| crystal | symmetry | case | measured | functional | remark | result |
|---|---|---|---|---|---|---|
| Co1 Pt2 Zn1 | No. 99 | - | - | r2SCAN | - | volume per atom 13.9 Å³ per atom |
| Ca2Pt2GaSn3 | Cm | at 1 GPa | - | PBEsol | - | volume per atom 21.1 Å³ per atom |
| Ga6 O12 S1 Sr4 | No. 217 | biaxially strained by +0.75% in the (001) plane | - | PBEsol | - | computed bandgap energy 2.52 eV |
| O5 Ti1 W1 | No. 8 | - | - | PBEsol | - | formation energy from the elements -2.52 eV per atom |
| Pb4 S3 Se3 Sn2 | No. 8 | - | - | LDA | - | computed bandgap energy 0.00 eV |
| In3Ga4AlAs8 | Pm | - | - | OFR2 | doubtful: the gap is so narrow that the bands may be crossed or inverted | computed min. direct gap 0.134 eV |
| In3 Pu1 | No. 221 | - | - | PBEsol | not the ground state; doubtful | formation energy from the elements -0.31 eV per atom |
| ScAl3N4 | Amm2 | C2 order | - | RPA@r2SCAN | - | energy relative to the Amm2 ordering -0.320 meV/atom |
| Co6 Ir1 Ni5 | No. 65 | +3% [001] uniaxial strain | - | HISS | doubtful: the run may have ended in a false, metastable or unconverged electronic or spin state | mean density of states in a window of roughly ±0.4 eV centred on E_F 0.326 states/eV per atom; spin polarization near the Fermi level -34.69 %; largest local magnetic moment (spin contribution) 2.257 Bohr magnetons |
| Fe2 Mn3 Pt1 | No. 164 | biaxially strained by -2.4% in the (0001) plane | - | revTPSS | - | magnetization M 1.84 μB per atom |
| H6 Mg1 Sr2 | No. 164 | -1% [112̄0] uniaxial strain | unstrained H6 Mg1 Sr2 (P-3m1): a = 5.561, c = 4.171 Å (293 K, powder diffraction) | HSE06 | - | lattice constant a 5.458 Å; c-axis lattice parameter 4.199 Å; density ρ 3.170 g/cm3; mean nearest-neighbor separation 2.077 Å; d_min(H–first shell) 1.937 Å; longest H bond length in the first coordination shell 1.948 Å |
| Pb2HfNbO6 | I4mm | - | - | SevenNet-0 (machine-learned potential) | - | total energy with respect to the P4/mmm structure 4.39 meV/atom |
| CoPtNi3Al3 | P4mm | - | - | r2SCAN | - | c33 225.5 GPa; c44 143.7 GPa; isotropic Poisson ratio (VRH) 0.332; longitudinal sound velocity v_l (polycrystalline) 5.785 km s⁻¹; aggregate shear-wave velocity V_S 2.899 km s⁻¹; Debye temperature from elastic constants 424.5 K |
| Ca2 Co1 Ni3 | No. 12 | - | - | LDA | - | magnetization M 0.00 μB per atom |
| AgH₄C₂N₃Se₂ | No. 14 | - | - | HSE06+D3(BJ) | - | electron effective mass m* 1.05 mₑ |
| Ti3NbSiC2 | Cmcm | - | - | r2SCAN+SOC | - | volume per atom 12.9 Å³ per atom |
| Si2H4O2SSe | Pc | at 2 GPa | - | HSE06+D3 | doubtful: the k-points may have missed a band edge, or a crossing of bands | electron effective mass m* 0.99 mₑ |
| PuCo3C | Pm-3m | - | - | PET-OMat-S (machine-learned potential) | - | lowest q = 0 optical phonon frequency ν_opt (minus sign if imaginary) 68.17 cm^-1 |
| Ga1 La1 Zn1 | No. 44 | - | - | rev-vdW-DF2 | doubtful: it includes the strain energy of another functional's geometry | formation energy from the elements -0.55 eV per atom |
| Pd1 S1 | No. 194 | biaxially strained by +1% in the (0001) plane | - | PBEsol | - | mean density of states in a window of roughly ±0.2 eV centred on E_F 0.509 states/eV per atom; E(ε) − E(0) 1.584 meV/atom; avg. in-plane stress (+ = tension) 1.727 GPa |
| In1 Mg3 Sn4 | No. 47 | - | - | r2SCAN | - | density ρ 5.677 g/cm3; mean nearest-neighbor separation 3.138 Å; lattice constant a 4.330 Å; lattice constant b 4.543 Å; c-axis lattice parameter 9.854 Å; average distance from the In site to its 12 nearest neighbors 3.289 Å |
| CdPo | F-43m | - | - | optB88-vdW | - | formation energy from the elements -0.25 eV per atom |
| Ni1 Si3 Zr1 | No. 65 | at 12 gigapascals | - | r2SCAN | - | volume per atom 14.0 Å³ per atom |
| Hg1 Pb1 Te2 | No. 12 | - | - | HSE06 | - | computed bandgap energy 0.00 eV |